First-principles data

Formula, Symmetry, System, Functional, Remark, Calculated band gap [eV], experimental value
zinc-blende CdS, F-43m, -, GW (G₀W₀@LDA), -, 2.00, "band gap = 2.42 eV (sphalerite, 298 K)"
wurtzite Si₀.₅Ge₀.₅, P6₃mc, uniaxial [11-20] strain of -1.2%, DFT-HSE06, -, 0.93, "Si0.5Ge0.5 (alloy, amorphous): optical gap = 1.43 eV (film, hydrogenated a-Si,Ge:H, about 50 at.% Ge, magnetron sputtered, Tauc plot)"
tetragonal rutile SnO₂, -, +2% biaxial strain parallel to (001), HSE06@PBE, -, 2.17, SnO2 (P42/mnm): band gap = 3.5 eV (n-type electrode)
KBiHf2O6, Amm2, -, DFT-HSE06, -, 4.95, -
half-Heusler ScPdSb, -, -, DFT-r2SCAN, -, 0.34, band gap = 0.23 eV
Y₂S₂Te, I4₁md, -, HSE06@PBE, -, 2.77, -
SrMgTi₂O₆ (strontium magnesium titanium oxide), I4mm, -, rSCAN, -, 3.12, -
ordered Ge₀.₁Si₀.₉, I-4, -1.6% biaxial strain parallel to (001), HSEsol, -, 0.90, -
Al₂PBr, P-6m2, P = 2 GPa, PBE0, -, 0.00, -
ordered W₀.₅Mo₀.₅PI, Pmc2₁, P = 1 GPa, optB88-vdW, -, 0.00, -
ordered In₀.₅Ga₀.₅AlSe₃, R3, -, PW91, doubtful: the gap is so narrow that the bands may be crossed or inverted, 0.10, -
ZrSnSe₄ (zirconium tin selenide), P-3m1, +1% biaxial strain parallel to (0001), DFT (LDA), -, 0.18, -
cinnabar-type HgSe, -, -, HSEsol, -, 1.14, HgSe (F-43m): band gap = 0.0 eV (zero-gap material)
Pb₂Bi₂O₅ (lead bismuth oxide), P2₁/c, -, DFT-PBE, -, 2.24, -
Au₂In₃Sb (gold indium antimonide), R3m, -2.25% biaxial strain parallel to (0001), DFT-PBE, -, 0.00, -
AlTaO₄ (aluminum tantalum oxide), Cmc2₁, "+3% [001] uniaxial strain, lateral dimensions fixed", DFT-PBE, -, 3.64, -
ordered Hf₀.₅Zr₀.₅Si₀.₅Ge₀.₅O₄, I-4m2, uniaxial [110] strain of +3%, DFT-PBE, -, 4.65, -
pre-perovskite PbTiO3, I4/m, +2% uniaxial strain along [110], PBE0, -, 4.42, -
ordered Sc₀.₅Al₀.₅N, P4/mmm, "(110) plane strained biaxially by +2%, remaining dimensions unchanged", GW (G₀W₀@PBE), -, 1.77, -
NaFeBr₄ (sodium iron bromide), P4/mmm, -, DFT-PBEsol, -, 0.24, -
HfMoS₄ (hafnium molybdenum sulfide), -, "freestanding sheet, biaxially strained in plane by +1.5%", DFT-r2SCAN, doubtful: so small a gap may close between the k-points, 0.03, -
MnFeNi, P3m1, +1.8% shear strain between [0001] and [1-100], vdW-DF-cx, -, 0.00, -
Bi3SbTe6, -, sheet, PW91, -, 0.91, -
Li₈TiO₆ (lithium titanium oxide), P6₃cm, -, DFT-HSE06, -, 6.02, -
BaSrMnWO6, F-43m, at 16 GPa, DFT-PBEsol, -, 0.00, -
Hf₄NbN₅ (hafnium niobium nitride), I4/mmm, -2.4% biaxial strain parallel to (100), revPBE, -, 0.00, -
InGaPAs, R3m, +3.6% biaxial strain in the (0001) plane, DFT (LDA), doubtful: the gap is so narrow that the bands may be crossed or inverted, 0.03, -
TiGeC₂, P6₃mc, -, PW91, -, 1.23, -
ordered Mg₀.₅Zn₀.₅O, P4/mmm, -, DFT-r2SCAN, -, 2.35, "Mg0.5Zn0.5O (alloy, P63mc): band gap = 4.5 eV (film)"
tetragonal BaTiO₃, P4mm, -, DFT-PBEsol, -, 1.85, band gap = 3.3 eV (n-type)
ordered Sn₀.₂₅Ge₀.₂₅Si₀.₅O₂, Immm, -, DFT-PBEsol, -, 2.48, -
SiC, R-3m, -, SCAN, -, 0.55, "SiC (6H, P63mc): band gap = 3.02 eV (indirect)"